C15 NbCo2 (Fd-3m): theory against experiment

Young's modulus: measured: 290 GPa (nanoindentation) | calculated: r²SCAN 231 GPa; HSE 311.9 GPa; HSE12 258.4 GPa; r²SCAN+rVV10 242 GPa; PET-OMat-S (machine-learned potential) 282.2 GPa; vdW-DF 274.5 GPa; GGA-PBEsol 335 GPa
Lattice constant a: measured: 6.75 Å (MgCu2 type (C15)); 6.778 Å (293 K, X-ray powder diffraction with Si internal standard); 6.784 Å (X-ray powder diffraction) | calculated: PBE+D3 6.66 Å; BLYP 6.816 Å; DFT-LDA 6.589 Å; optB88-vdW 6.717 Å; GGA-PBEsol 6.647 Å; revTPSS 6.655 Å; r²SCAN 6.672 Å; revPBE+D3 6.63 Å; vdW-DF3-opt2 6.681 Å; optB86b-vdW 6.683 Å; GGA-PBE 6.727 Å; BEEF-vdW 6.757 Å; AM05 6.638 Å; r²SCAN+D4 6.763 Å
Debye temperature: measured: 495 K (MgCu2 type, calorimetric, extrapolated to 0 K) | calculated: vdW-DF 486.8 K; HSE 512.8 K; GGA-PBEsol 532.4 K; r²SCAN 443 K; HSE12 463 K; PET-OMat-S (machine-learned potential) 493.9 K
Volume: measured: 12.95 Å³/atom (diffraction) | calculated: SG4 12.21 Å³/atom; GGA-PBE 12.63 Å³/atom; PET-OMat (a learned potential that was trained on PBE), at its own relaxed structure and not DFT's 12.65 Å³/atom; rev-vdW-DF2 12.47 Å³/atom; r²SCAN 12.39 Å³/atom; r²SCAN+D3 12.79 Å³/atom; PBE0 13.73 Å³/atom; MACE-MPA-0 (a learned potential that was trained on PBE), at its own relaxed structure and not DFT's 12.76 Å³/atom; BEEF-vdW 12.85 Å³/atom; r²SCAN+D4 12.89 Å³/atom; HSE12 12.27 Å³/atom; HSE 12.27 Å³/atom; GGA-PBEsol 12.23 Å³/atom; DFT-LDA 11.94 Å³/atom
Band gap: measured: 0 eV (MgCu2 type, a metal, no gap) | calculated: PBEsol+DMFT 0.00 eV; DFT-LDA 0.00 eV; r²SCAN 0.00 eV; OFR2 0.00 eV; rSCAN 0.00 eV; GGA-PBE 0.00 eV; vdW-DF-cx 0.00 eV; RPBE 0.00 eV; HSE 0.00 eV; PBEsol+SOC 0.00 eV; r²SCAN+rVV10 0.00 eV; GGA-PBEsol 0.00 eV; WC 0.00 eV; LAK 0.00 eV
Formation energy: measured: -13.7 kcal/mol, or -0.198 eV/atom (formation enthalpy, 298 K) | calculated: HSE06+D3 -0.012 eV/atom; r²SCAN -0.069 eV/atom; MACE-MPA-0 (machine-learned potential) -0.155 eV/atom; r²SCAN+D4 -0.065 eV/atom; r²SCANh -0.005 eV/atom; PET-OMATPES (a learned potential that was trained on r²SCAN), at its own relaxed structure and not DFT's -0.058 eV/atom; RPA@r²SCAN -0.091 eV/atom; optB88-vdW -0.167 eV/atom; GGA-PBEsol -0.198 eV/atom; optB86b-vdW -0.175 eV/atom; HSE 0.406 eV/atom; DFT-LDA -0.25 eV/atom; PBE0 0.003 eV/atom; GGA-PBE -0.163 eV/atom